First-principles data

crystal & symmetry & system & method & remark & result & expt. \\
\hline
B33 ZrNi & Cmcm, orthorhombic & - & optB88-vdW & - & lattice parameter along the a axis 3.307 Å; lattice parameter b 9.964 Å; c-axis lattice parameter 4.048 Å & a = 3.262, b = 9.972, c = 4.103 Å (orthorhombic Cmcm, 300 K, powder XRD, on the paper's own axes) \\
tetragonal BaNd₂ZnO₅ & I4/mcm, tetragonal & - & r2SCANh & 4f levels left out & calculated band gap 4.3 eV & - \\
Na2CdGe2Se6 & Cc & - & DFT-PBE & - & lattice parameter along the a axis 7.771 Å; lattice parameter b 13.466 Å; c-axis lattice parameter 12.389 Å; unit-cell angle β 99.25 deg & - \\
B2 RuAl & Pm-3m, cubic & - & r2SCANh & - & total magnetic moment per atom 0.0 μB/atom & - \\
monoclinic LiYbW₂O₈ & P2/c, monoclinic & - & RPBE & - & average volume per atom 13 Å3/atom & volume 11.82 Å³/atom (diffraction) \\
spinel CdFe₂O₄ & Fd-3m, cubic & - & RPBE & - & spin magnetic moment of Fe 3.71 Bohr magnetons & - \\
tetragonal HgF & I4/mmm, tetragonal & - & PBE+D3 & - & formation energy per atom -1.2 eV per atom & formation enthalpy -497 kJ/mol for Hg2F2, or -1.29 eV/atom (298 K) \\
RuGa2 & Fddd & - & hybrid DFT (HSE06) & - & calculated band gap 0.6 eV & band gap 0.42 eV (thermal gap) \\
Pt2Al3 & P-3m1 & - & DFT-PBE & - & lattice parameter along the a axis 4.241 Å; c-axis lattice parameter 5.233 Å & a = 4.207, c = 5.173 Å (Ni2Al3 type, powder XRD with LaB6 standard) \\
L21 Pd₂HfGa & - & - & r2SCAN+rVV10 & - & total magnetic moment per atom 0.0 μB/atom & - \\
trigonal FeBr₂ & P-3m1, trigonal & - & rev-vdW-DF2 & - & spin magnetic moment of Fe 3.45 Bohr magnetons & ordered moment 4.4 μB (CdI2-type, for Fe) \\
ZnSc2S4 & Fd-3m & - & vdW-DF3-opt2 & - & lattice parameter along the a axis 10.453 Å & a = 10.483 Å (spinel) \\
tetragonal LaCuOTe & P4/nmm, tetragonal & - & rVV10 & - & calculated smallest direct gap 1.22 eV & band gap 2.3 eV (ZrCuSiAs type, direct) \\
vacancy-ordered double perovskite Cs₂TeBr₆ & - & - & HSEsol & - & lattice parameter along the a axis 10.896 Å & a = 10.869 Å (powder, synchrotron X-ray diffraction) \\
hexagonal Lu₅Ge₃ & P6₃/mcm, hexagonal & - & r2SCAN0 & - & average volume per atom 23 Å3/atom & - \\
monoclinic ZrO₂ & P2₁/c, monoclinic & - & DFT (r2SCAN) & - & average volume per atom 12 Å3/atom & volume 11.88 Å³/atom (diffraction) \\
double perovskite Ca₂InNbO₆ & - & - & BLYP & - & static ε_r 38 & Ca(In0.5Nb0.5)O3 (alloy, perovskite): static permittivity 30 (ceramic, microwave frequency) \\
sphalerite (ZnS) & - & - & MACE-MPA-0 (a learned potential that was trained on PBE), at its own relaxed structure and not DFT's & - & formation energy per atom -0.8 eV per atom & formation enthalpy -206.1 kJ/mol \\
rock salt LaSe & - & - & rev-vdW-DF2 & - & formation energy per atom -2.0 eV per atom & formation enthalpy -398.5 kJ/mol, or -2.065 eV/atom (298.15 K, derived from measured atomisation enthalpy, Knudsen effusion mass spectrometry) \\
InP & - & at the r2SCAN+rVV10 geometry & r2SCAN+rVV10's gap plus its shift to 300 K, by r2SCAN's harmonic phonons, and in part a learned potential's expansion of a structure that it relaxed and DFT didn't & - & calculated band gap 0.9 eV & band gap 1.35 eV (300 K) \\
ferroelectric NaNO₂ & - & - & RPBE & the highest of several in any direction & long-wavelength LO phonon frequency ω_LO 1298 cm^-1 & - \\
monoclinic Na₂Zn₃(SeO₃)₄ & C2/c, monoclinic & geometry: r2SCAN & DD-r2SCANH with spin-orbit coupling & - & calculated band gap 6.7 eV & - \\
orthorhombic TiB & Pnma, orthorhombic & - & DFT (r2SCAN) & - & average volume per atom 11 Å3/atom & volume 10.67 Å³/atom (diffraction) \\
ThOTe & P4/nmm & - & DFT-PBEsol & - & average volume per atom 21 Å3/atom & volume 21.27 Å³/atom (100 K, diffraction) \\